GFN1-xTB (tight binding) gives AlB3N4 (Amm2) (at 1.5 GPa) (remark: doubtful: it relaxed to a cell whose proportions differ from the given one's by over 8%) a calculated band gap of 0.5 eV.
GGA-PBEsol gives Na4BN2Cl (No. 123) an E_f of -0.7 eV per atom.
PET-MAD-S 1.6 (machine-learned potential) predicts that B2 NiAl (Pm-3m) (-0.8% biaxial strain in the (110) plane) has a strain energy per atom of 1.584 meV per atom and an average of the two in-plane principal stresses (tension taken as positive) of -2.722 GPa.
GGA-PBEsol gives BaSrO2 (No. 166) (+2.25% [0001]/[11-20] shear strain) a strain energy per atom of 1.495 meV per atom and a shear stress τ of 1.155 GPa.
GGA-PBE gives alpha-trisilicon tetranitride (ε_biax = -0.75% in the (0001) plane) a relative change in the (0001) interplanar spacing of 0.418 %.
PBE0@PBE predicts that W2Se3Te (P3m1) (at 4 GPa) has a calculated Eg^dir of 2.522 eV.
revPBE gives YBiSbO4Br (No. 139) a calculated Eg^dir of 1.675 eV.
r2SCAN meta-GGA gives Mg2SSe (No. 156) an E_f of -1.6 eV per atom.
HSE06@PBE predicts that InBN2 (P-4m2) has a calculated Eg^dir of 1.799 eV.
GGA-PBE gives arsenopyrite iron sulfarsenide (ε_biax = -3% in the (100) plane) (remark: doubtful) a mean atomic volume of 14 Å3/atom. In experiments on unstrained FeAsS (P21/c), the volume is 14.62 Å³/atom (diffraction).
GGA-PBEsol gives HgZnSeTe (P3m1) (-1.5% biaxial strain in the (11-20) plane) an a-axis lattice constant of 4.278 angstrom, a unit-cell parameter c of 6.954 angstrom, a density of 7.014 g/cm³, an average nearest-neighbor distance of 2.530 angstrom, a minimum distance from Zn to its nearest neighbors of 2.428 angstrom and a longest center-to-vertex distance in the Zn coordination polyhedron of 2.628 angstrom.
GGA-PBEsol predicts that cubic perovskite SrNbO3 (Pm-3m) (+2.4% biaxial strain in the (001) plane) (remark: doubtful: the k-mesh, or the interpolation on it, may be too coarse) has a density of states at the Fermi energy of 0.250 states/eV per atom.